First-principles data

BrH2MgP (I212121, no. 24) was studied in DFT-r2SCAN, where its volume equals 23 Å³ per atom.

BaZnSb2 (I4/mmm) was studied in r2SCAN+rVV10, where its net magnetic moment equals 0.0 μB per atom.

Within G₀W₀@r2SCAN, Hg2SnSe4 (mercury tin selenide) (I-4, no. 82) is found to have a least direct gap by G0W0 from r2SCAN of 1.08 eV and an excess of the least direct gap over the band gap by G0W0 from r2SCAN of 0.00 eV.

germanium disulfide (GeS2) (P42/nmc, no. 137) was studied in r2SCAN+D4, where its calculated band gap of a free layer equals 1.90 eV.

As measured, ZnSO4 (Pnma) has a volume of 11.55 Å³/atom (diffraction). zinc sulfate (ZnSO4) (R-3, no. 148) (no spin) was studied in DFT-r2SCAN, where its volume equals 24 Å³ per atom.

Within DFT-PBE, Sc8Mg5Al7 (R-3m) is found to have a volume of 20 Å³ per atom.

Mn4SSi3 (R3, no. 146) was studied in DFT-PBE, where its shear modulus equals 82 GPa and its Young's modulus equals 214 GPa.

Within r2SCAN+U, Fe2OF3 (C2/m) is found to have a density of 4.13 g/cm³ and an energy above competing phases of 99 meV/atom.

CsYS2 (cesium yttrium sulfide) (R3m, no. 160) was studied in DFT-HSE06, where its net magnetic moment equals 0.0 μB per atom.

Ge2H2O3 (R-3, no. 148) was studied in r2SCAN+D4, where its volume equals 14 Å³ per atom.

Within r2SCAN+U, RbLiCr2O4 (rubidium lithium chromium oxide) (R-3m, no. 166) is found to have a density of 4.99 g/cm³ and an energy above competing phases of 39 meV/atom.

NiPtTe2 (R3m) was studied in DFT-r2SCAN, where its formation energy equals -0.2 eV per atom.